r2SCAN predicts that VPtAl (P63/mmc) (spins alternating (0001) planes) (remark: doubtful: this method may have relaxed the cell to another structure than the given one) has a mean atomic volume of 14.6 Å^3/atom.

r2SCAN predicts that Mo1 Zn1 (I4/mmm) has a mean atomic volume of 14.8 Å^3/atom.

PBEsol predicts that Al4 Co2 Cu1 Ru1 (I4/mmm) has a mean atomic volume of 12.2 Å^3/atom.

r2SCAN gives SbTeO (I4/mmm) a mean atomic volume of 22.1 Å^3/atom.

r2SCAN predicts that Au1 In9 Ni5 (P31m) has a mean atomic volume of 18.3 Å^3/atom.

PBEsol gives F5 K2 Na1 O1 Sn1 (I4mm) a mean atomic volume of 15.7 Å^3/atom.

r2SCAN gives ordered CdBe2Se1.5Te1.5 (P3m1) (biaxial ε∥ = +2.4%, (0001) plane) a mean atomic volume of 24.5 Å^3/atom.

PBEsol predicts that ordered In0.75Ga0.25P0.25As0.75 (Cm) has a mean atomic volume of 26.0 Å^3/atom.

r2SCAN predicts that As4 Ba2 In2 Sr1 (C2/m) (biaxial ε∥ = +2.4%, (001) plane) has a mean atomic volume of 31.4 Å^3/atom.

Experimentally, unstrained Ru1 Sn2 (I4/mcm) has a volume of 19.37 Å³/atom (diffraction). PBEsol predicts that Ru1 Sn2 (I4/mcm) (uniaxial [100] strain of -0.8%) has a mean atomic volume of 19.2 Å^3/atom.

As measured, C4H5N3O2 (P1) at ambient pressure has a volume of 9.69 Å³/atom (105 K, diffraction). HSE06+D3(BJ) gives C4H5N3O2 (P1) (under 4.5 GPa) a mean atomic volume of 7.9 Å^3/atom.

r2SCAN gives Cu4 Ni5 Sb1 Sn2 (P3m1) a mean atomic volume of 13.3 Å^3/atom.

Experimentally, C1 Ta1 (Fm-3m) has a volume of 11.04 Å³/atom (diffraction). PET-OMat-S (machine-learned potential) predicts that C1 Ta1 (P63/mmc) has a mean atomic volume of 13.2 Å^3/atom.

r2SCAN predicts that Al5 Cu4 Ir1 (C2/m) has a mean atomic volume of 14.0 Å^3/atom.

HSE06 gives Co2 Rh1 Sc4 Zn1 (R-3m) (remark: doubtful: a missing or small moment may come from starting with too little spin, or none) a mean atomic volume of 16.2 Å^3/atom.

PET-MAD-S 1.6+D3(BJ) (machine-learned potential) predicts that Br4 Cu1 In1 (C2/m) (biaxial ε∥ = -1.2%, (100) plane) has a mean atomic volume of 25.9 Å^3/atom.